Simulation summary

formula, space group, case, functional, result, expt.
wurtzite GaN, -, +1.2% strain applied along the [1-100] axis, B3LYP, "calculated direct gap E_g,dir 3.488 eV", "unstrained GaN (2H, P63mc): band gap 3.4 eV"
H2 Mg2 O3, "P-3m1, No. 164", -, DD-r2SCANH, "calculated direct gap E_g,dir 8.097 eV", -
Cs2Ba2AsSb, P4mm, -, LDA, "calculated direct gap E_g,dir 0.923 eV", -
Sb2O5, C2/c, -, r2SCAN-L, "calculated direct gap E_g,dir 0.895 eV", -
Hg1 Se4 Zn3, "P-43m, No. 215", at the lattice parameters of HgZn3S4, HSE06, "calculated direct gap E_g,dir 2.095 eV", -
Cs1 F1 H2 Sr1, "P4/mmm, No. 123", -, LDA, "calculated direct gap E_g,dir 2.214 eV", -
Ba1 P1 Rb1, "P6_3/mmc, No. 194", -, HSEsol, "calculated direct gap E_g,dir 1.457 eV; hole eff. mass (directional harmonic avg.) 0.243 m_0", -
In1 N4 Sc1 Y2, "Cmmm, No. 65", under an applied pressure of 8 GPa, HSE06, "calculated direct gap E_g,dir 1.868 eV", -
CsNa2BiBr6, R3, -2.4% biaxial strain in the (0001) plane, r2SCANh, "calculated direct gap E_g,dir 4.535 eV", -
S2 Sc2 Te1, "Immm, No. 71", -, HSE06, "calculated direct gap E_g,dir 2.195 eV", -
Ba1 Cl1 Lu1 O6, "P312, No. 149", -, HSE06, "calculated direct gap E_g,dir 3.009 eV", -
Ba2 Be1 N2, "I4/mmm, No. 139", -1.5% strain applied along the [100] axis, r²SCAN, "calculated direct gap E_g,dir 1.129 eV", -
Lu1 N3 W1, "R3c, No. 161", -, DD-r2SCANH, "calculated direct gap E_g,dir 2.559 eV", -
CdMg2ZnSeTe3, Amm2, -, r²SCAN, "calculated direct gap E_g,dir 1.184 eV", -
As3 Ga2 In1, "P6_3mc, No. 186", at the lattice parameters of InGa2P3, HSE06, "calculated direct gap E_g,dir 1.254 eV", -
Li1 Rh1 Sn1 Zr1, "F-43m, No. 216", -, HSE06, "calculated direct gap E_g,dir 2.348 eV", -
Bi1 S3 Sc1, "P2_1/m, No. 11", at the lattice parameters of BiInS3, GGA-PBEsol, "calculated direct gap E_g,dir 1.564 eV", -
HgGa2S2Se2, C2, at 3 GPa, evGW0@r2SCAN, "calculated direct gap E_g,dir 2.558 eV", -
Al3NP2, P-4m2, -, GGA-PBEsol, "calculated direct gap E_g,dir 0.351 eV", -
Ag1 La1 Mo2 O8, "I-4, No. 82", under an applied pressure of 5 GPa, MS1, "calculated direct gap E_g,dir 2.473 eV", -
Br2 Cl1 H1 K4, "P2/m, No. 10", -, HSE06, "calculated direct gap E_g,dir 5.013 eV", -
Hf1 O2, "Pnma, No. 62", -, r2SCAN+D3(BJ)-ATM, "calculated direct gap E_g,dir 5.414 eV", Hf1 O2 (phase not stated): smallest direct gap 5.9 eV
Cu2InGaSe2S2, Fmm2, -, HSE06, "calculated direct gap E_g,dir 1.090 eV", "Cu2InGaSe2S2 (alloy, I-42d): band gap 1.56 eV (nanostructure, 295 K, optical absorption)"
Cd1 Pb2 S2 Se1, "P-3m1, No. 164", under an applied pressure of 2 GPa, GGA-PBEsol, "calculated direct gap E_g,dir 0.625 eV", -